Crystal & Symmetry & System & Functional & Remark & Result & observed \\
\hline
rutile SnO2 & P42/mnm & - & PBEsol & without LO-TO splitting & maximum zone-center phonon frequency (no LO-TO splitting) 733 cm⁻¹ & highest zone-centre phonon 782 cm⁻¹ (rutile, single crystal, B2g) \\
BeCd$_4$Zn$_3$O$_8$ (beryllium cadmium zinc oxide) & Pm & - & LDA & - & ρ$_{calc}$ 6.524 g/cm3; mean nearest-neighbour distance 1.911 Å; unit-cell parameter a 5.770 Å; b 3.226 Å; unit cell dimension c 10.71 Å; lattice angle β of the conventional cell 91.26 ° & - \\
Ga2AlN3 & R3 & - & vdW-DF2 & - & calculated band gap E$_g$ 2.61 eV & Ga2AlN3 (alloy, P63mc): band gap 4.09 eV (film, photoluminescence peak) \\
ordered TiSi$_{0.5}$Ge$_{0.5}$ & C2/m & +2% (001) biaxial strain, out-of-plane dimension fixed & PBEsol & without LO-TO splitting & maximum zone-center phonon frequency (no LO-TO splitting) 323 cm⁻¹ & - \\
alpha-LiAlO2 & R-3m & +1.2% biaxial strain in the (0001) plane & PBEsol & - & unit-cell parameter a 2.837 Å; unit cell dimension c 14.14 Å; ρ$_{calc}$ 3.331 g/cm3; mean nearest-neighbour distance 1.975 Å; shortest bond length from O to its first coordination sphere 1.927 Å; distance from O to its farthest first-shell neighbor 2.117 Å & unstrained LiAlO2 (α, R-3m): a = 2.8, c = 14.216 Å, density 3.41 g/cm³ \\
triclinic SbAsV2O8 & P1 & lattice fixed to that of SbAsTa2O8 & HSEsol & - & calculated band gap E$_g$ 1.81 eV & - \\
PdPtSi & P-62m & on the lattice of PdNiSi & PBEsol & - & near-Fermi-level density of states (DOS, window half-width ≈ 0.2 eV) 0.149 states/eV per atom & - \\
Lu2GaInO6 & P-6m2 & - & LDA & - & ΔH$_f$ -2.98 eV atom⁻¹ & - \\
ordered GaSe$_{0.75}$S$_{0.25}$ & P3m1 & - & r2SCAN & doubtful: it includes the strain energy of another functional's geometry & ΔH$_f$ -0.70 eV atom⁻¹ & - \\
MgCu$_2$SnTe$_4$ (magnesium copper tin telluride) & I$\bar{4}$ & - & PET-OMat-S (machine-learned potential) & - & atomic volume 30.7 A^3/atom & - \\
Pb3SnTi2O9 & Cmmm & - & PBEsol & doubtful & CBM effective mass 1.17 mₑ & - \\
V$_4$C$_3$N & Pm$\bar{3}$m & - & PBEsol & - & ρ$_{calc}$ 6.032 g/cm3; mean nearest-neighbour distance 2.059 Å; unit-cell parameter a 4.119 Å; average V-site bond length (6 nearest neighbors) 2.059 Å & - \\
ordered Ge$_{0.25}$Si$_{0.75}$ & R3m & -3% biaxial strain parallel to (0001) & HSE06 & - & calculated E$_g$ (direct) 2.089 eV & - \\
SbGa$_3$O$_6$ & R3 & - & SevenNet-l3i5+D3(BJ) (machine-learned potential) & without LO-TO splitting & maximum zone-center phonon frequency (no LO-TO splitting) 658 cm⁻¹ & - \\
Zn3Pt3Si2 & Pmmm & at 4 GPa & WC & - & near-Fermi-level density of states (DOS, window half-width ≈ 0.2 eV) 0.287 states/eV per atom & - \\
HfTa$_2$C$_3$ (hafnium tantalum carbide) & I4/mmm & uniaxial [100] strain of -0.8% & PBEsol & - & unit cell dimension c 13.47 Å; ρ$_{calc}$ 14.15 g/cm3; mean nearest-neighbour distance 2.228 Å; shortest bond length from Hf to its first coordination sphere 2.241 Å; distance from Hf to its farthest first-shell neighbor 2.273 Å; mean transverse normal strain 0.195 % & - \\
CuInAg & I4mm & on the lattice of CuInSn & rev-vdW-DF2 & - & calculated band gap E$_g$ 0.00 eV & - \\
V$_2$Co$_3$Cu$_3$ intermetallic & C2/m & uniaxial [001] strain of -4.5% & PBE & - & near-Fermi-level density of states (DOS, window half-width ≈ 0.2 eV) 0.663 states/eV per atom; strain energy per atom 9.286 meV per atom; uniaxial tensile stress (negative in compression) -5.314 GPa & - \\
ZrNBr & - & 2D slab, -2% in-plane biaxial strain & TPSS & - & ionization potential 6.20 eV & - \\
Ba$_2$SrCr$_6$O$_{15}$ (barium strontium chromium oxide) & C2 & - & r2SCAN & - & magnetization M 0.50 μB/atom & - \\
orthorhombic tridymite (SiO$_2$) & C222$_1$ & -2.4% biaxial strain parallel to (100) & GLLB-SC & - & calculated E$_g$ (direct) 9.969 eV & unstrained SiO2 (P42/mnm): optical gap 8.75 eV (single crystal, 290 K, optical absorption threshold) \\
LuNi$_9$Hg$_2$ intermetallic & P4/mbm & - & PBE & - & atomic volume 13.5 A^3/atom & - \\
ScTaO4 & P-4m2 & - & r2SCAN & - & lowest optical phonon frequency at Γ (imaginary shown as negative) -138.5 cm⁻¹ & - \\
ordered Mg$_{0.5}$Cd$_{0.5}$Ga$_2$O$_4$ & F$\bar{4}$3m & - & MACE-MPA-0 (machine-learned potential) & - & bulk elastic modulus 155 GPa & - \\